Computed values

DFT (PBEsol) gives Nb3Ru (No. 223) a near-Fermi-level density of states (DOS, window half-width ≈ 0.2 eV) of 0.726 states/eV per atom.
hybrid DFT (HSE06) predicts that MgHfSb (No. 129) has a ΔHf of -0.52 eV atom⁻¹.
PET-MAD-S 1.6 (machine-learned potential) predicts that BaCaAu2P2 (No. 164) has a ΔHf of -1.03 eV atom⁻¹.
hybrid DFT (HSE06) gives NbZrCu2 (No. 99) a frequency of the lowest Γ-point optical mode (negative values denote imaginary frequencies) of 142.6 cm-1.
PBEsol+DMFT gives BiCrO3 (No. 161) a largest lasting magnetic moment of any d shell in the paramagnetic regime of 2.900 μ_B and a maximum short-time (τ = 0) d-shell moment of 3.040 μ_B.
WC predicts that FeIrSi2 (No. 123) has a near-Fermi-level density of states (DOS, window half-width ≈ 0.2 eV) of 0.420 states/eV per atom and a mean Fermi velocity ⟨vF⟩ of 5.372 10⁵ m/s.
PET-MAD-S 1.6 (machine-learned potential) predicts that In2AlGaS4 (No. 8) has a ΔHf of -0.81 eV atom⁻¹.
DD-RSH-CAM+SOC predicts that Mg2CdSe2Te (No. 36) (-3% uniaxial strain along [100], other dimensions held) has a theoretical direct gap Eg,dir of 3.204 eV.
hybrid DFT (HSE06) predicts that Na2SiGeH6 (No. 6) has a theoretical direct gap Eg,dir of 3.219 eV.
DFT (r2SCAN) predicts that BaNi2Ti2O7 (No. 139) (remark: not the ground state; without LO-TO splitting) has an ω_max(Γ) of 652 cm-1.
GFN1-xTB (tight binding) predicts that InAl4P5 (No. 44) (+6.75% shear strain between [100] and [001]) has a strain-induced change in total energy of 14.20 meV atom⁻¹ and a shear stress component of 3.005 GPa.
PBEsol+D3(BJ) predicts that AgAlF6 (No. 148) (remark: doubtful: a missing or small moment may come from starting with too little spin, or none) has a near-Fermi-level density of states (DOS, window half-width ≈ 0.2 eV) of 1.313 states/eV per atom.
DFT (r2SCAN) gives CoNiB2 (Pmn21) a ΔHf of -0.27 eV atom⁻¹.
PET-OMat-S (machine-learned potential) gives LaAuGa6 (No. 123) (+2% biaxial strain in the (100) plane, other dimensions held) a strain-induced change in total energy of 7.326 meV atom⁻¹ and an average of the two in-plane principal stresses (tension taken as positive) of 2.726 GPa.
LDA+U predicts that Sr2CoZnO2Se2 (No. 156) (-1.5% uniaxial strain along [11-20], other dimensions held) (remark: not the ground state) has a largest local magnetic moment (spin contribution) of 2.452 μ_B.
HISS gives rock-salt TiN (Fm-3m) (+1.2% biaxial strain in the (111) plane) a cell volume per atom of 9.4 Å³/atom. In experiments on unstrained TiN (Fm-3m), the volume is 9.51 Å³/atom (diffraction).
optB88-vdW gives Ca6HfSe5S3 (No. 42) a cell volume per atom of 26.0 Å³/atom.
DFT (PBEsol) gives SrPd2Sn2 (No. 12) a theoretical VBM–CBM gap of 0.00 eV.
PET-OMAD-S+D3(BJ) (machine-learned potential) gives BaSr2CaSe4 (P2/m) (-2% uniaxial strain along [100]) a cell volume per atom of 28.7 Å³/atom.
rMS-RPBEl predicts that Zn4SSeTe2 (No. 160) has a harmonic mean of the directional hole effective masses of 0.251 m0.
SCAN+rVV10 predicts that La2InGa (No. 123) has a ΔHf of -0.67 eV atom⁻¹.
EV93 predicts that RaAuTeF (No. 129) (remark: doubtful) has an orientationally averaged electronic relative permittivity εr,∞ of 7.792 and a directionally averaged long-wavelength refractive index of 2.792.
DFT (r2SCAN) predicts that Ga4Te3Se3 (P1) (at 6 GPa) has a unit cell dimension a of 6.670 angstrom, a b-axis length of 6.749 angstrom, a c-axis lattice parameter of 6.776 angstrom, a theoretical density of 5.945 g cm⁻³, a nearest-neighbor distance averaged over all atoms of 2.412 angstrom and a minimum first-shell coordination distance d_min of Ga of 2.317 angstrom.
DFT (r2SCAN) predicts that Ga2TaNbO8 (No. 8) has a theoretical density of 6.024 g cm⁻³, a nearest-neighbor distance averaged over all atoms of 1.885 angstrom, a unit cell dimension a of 12.49 angstrom, a b-axis length of 3.798 angstrom, a c-axis lattice parameter of 6.610 angstrom and a β angle of the conventional unit cell of 107.9 °.